Calculated properties

We ran r²SCAN on Cs₂Rh₂Cu₄As₅ in I4/mmm and found that its theoretical Eg is 0.00 eV. When KGaSe2 in I4/mcm is calculated with evGW0 from r²SCAN, the evGW0 direct band gap is 4.12 eV. When Cd4(OH)S3Cl in P21/m is calculated with r²SCAN+rVV10, the magnetic moment is 0.00 μB/atom. When TlSeIO₇ in P1 is calculated with a learned potential, on a structure that the potential relaxed and DFT didn't, the V_MLIP (MLIP-relaxed geometry, not DFT-relaxed) is 14.18 Å3/atom, the MLIP formation energy (MLIP-relaxed structure, no DFT relaxation) is -0.612 eV atom⁻¹ and the ΔE_MLIP vs. competing phases (MLIP-relaxed, not DFT-relaxed) is 0.0 meV per atom. We ran r²SCAN on ScInO₃ in Ibca and found that its magnetic moment is 0.00 μB/atom. We ran r²SCAN on Pd₁₆AlBi₇ in P4/mmm and found that its formation energy from the elements is -0.27 eV atom⁻¹. When the (001) surface plane of Na₈GaAl₄HSi₆BO₂₆F in P1 is calculated with r²SCAN (remark: may be polar), the γ_surf is 1.33 J/m². We ran r²SCAN on TbBeP in P63/mmc and found that its shear modulus of elasticity is 97 GPa and its Young's modulus of elasticity is 228 GPa. When the (0001) surface of Mg12Zn7Al2 in P-3 (sites: 1) is calculated with RPA, on RPBE's structures, the chlorine adsorption energy in the random phase approximation is -1.90 eV, the E_ads^RPA(OH) is -1.77 eV and the RPA adsorption energy of Cl relative to that of OH is -0.13 eV. We ran r²SCAN on Al₁₀C₃N₆ in R3m and found that its bulk elastic modulus is 191 GPa. When BaCdTe₂ in I4/mcm is calculated with r²SCAN+rVV10, the theoretical Eg is 1.47 eV. We ran r²SCAN on chalcopyrite ZnSnAs₂ and found that its mean atomic volume is 25.3 Å3/atom. Experiment gives it a volume of 25.04 Å³/atom (diffraction). We ran r²SCAN+U on Rb₁₆PbTi₁₅O₄₀ in Cm and found that its relative mass loss Δm/m0 for the first O₂ release step is 0.5 %. We ran derived from HSE06, and from the study of doping limits (r²SCAN, against HSE06's band edges) on Al₂C in P6₃/mmc and found that its energy span from the hole-doping limit to the electron-doping limit is 1.79 eV. We ran r²SCAN+rVV10 on Nb₂Se₉ in P-1 and found that its density is 5.21 g/cm³, its signed distance to the hull of all other phases (positive above) is -6 meV per atom and its energy of cohesion is 4.03 eV atom⁻¹. When CeAl31N32 in P-43m is calculated with r²SCAN, the formation energy from the elements is -1.56 eV atom⁻¹.